DFT results

Ta$_{3}$MoSi$_{2}$C$_{2}$ in P3m1 was studied in DFT-HSE06, where its formation enthalpy equals -0.52 eV per atom.
Within DFT-HSE06, Cu$_{2}$SnS$_{3}$ in Imm2 (under an applied pressure of 6 GPa) (remark: doubtful) is found to have a calculated E$_{g}$ (direct) of 0.746 eV.
In$_{3}$GaAsP$_{3}$ in R3m was studied in BLYP, where its volume per atom equals 27.4 Å3/atom.
Within GW (G₀W₀@HSE06), YHBrI in P6$_{3}$mc (under an applied pressure of 1 GPa) is found to have a calculated E$_{g}$ (direct) of 5.180 eV.
Ta$_{8}$Ge$_{3}$C in P422 was studied in DFT-HSE06, where its elastic stiffness coefficient c$_{33}$ equals 308.9 GPa, its elastic stiffness coefficient c$_{44}$ equals 113.0 GPa, its Poisson's ratio (Voigt–Reuss–Hill average) equals 0.296, its aggregate compressional wave velocity V$_{P}$ equals 5.036 km s⁻¹, its polycrystalline transverse sound velocity equals 2.710 km s⁻¹ and its Θ$_{D}$ (elastic) equals 359.2 K.
Within DFT (LDA), HgPb$_{3}$Se$_{3}$Te in R3m is found to have a volume per atom of 29.3 Å3/atom.
LiAgGa$_{2}$S$_{4}$ in I-42m (under biaxial strain of +1.2% in the (001) plane) was studied in DFT-PBEsol (remark: without LO-TO splitting), where its ω$_{max}$(Γ) equals 403 cm^-1.
Within PET-MAD-S 1.6 (machine-learned potential), RuCu$_{8}$ in I4/mmm (under an applied pressure of 3 GPa) (remark: without LO-TO splitting) is found to have an ω$_{max}$(Γ) of 238 cm^-1.
Within DFT-PBEsol, Ba2Mg2SeS3 in Pmm2 is found to have an electron band mass of 0.48 mₑ.
Within HSE06+BSE, CsClF2 in C2/m is found to have a lowest direct exciton binding energy of 4.860 eV.
Within DFT-HSE06, SrLuSb in I4/mmm is found to have an incompressibility of 44 GPa.
CuPbAsO$_{4}$ in P-1 (+1.5% biaxial strain in (001), no Poisson relaxation) was studied in DFT-PBEsol (remark: without LO-TO splitting), where its ω$_{max}$(Γ) equals 775 cm^-1.
SbTaO$_{4}$ in I4$_{1}$/a was studied in GW (G₀W₀@HSE06), where its calculated E$_{g}$ (direct) equals 3.952 eV. In the lab, SbTaO4 (Pna21) shows a band gap of 3.7 eV (powder, diffuse reflectance).
InBi$_{2}$Te in P-1 was studied in PET-OMat-S (machine-learned potential), where its Θ$_{D}$ (elastic) equals 110.2 K.
Within CHGNet 0.3.0 (machine-learned potential), SrGa$_{4}$O$_{7}$ in C2/c (uniaxial strain ∥ [010]: +1.5%, transverse dimensions constant) is found to have a ΔE vs. the undeformed cell of 1.207 meV per atom and a uniaxial stress (+ tensile, − compressive) of 1.806 GPa.
MnCo$_{4}$Ga$_{3}$ in R-3m (under biaxial strain of -3.6% in the (0001) plane) was studied in SevenNet-0 (machine-learned potential), where its ΔE vs. the undeformed cell equals 37.28 meV per atom and its average of the two in-plane principal stresses (tension taken as positive) equals -14.08 GPa.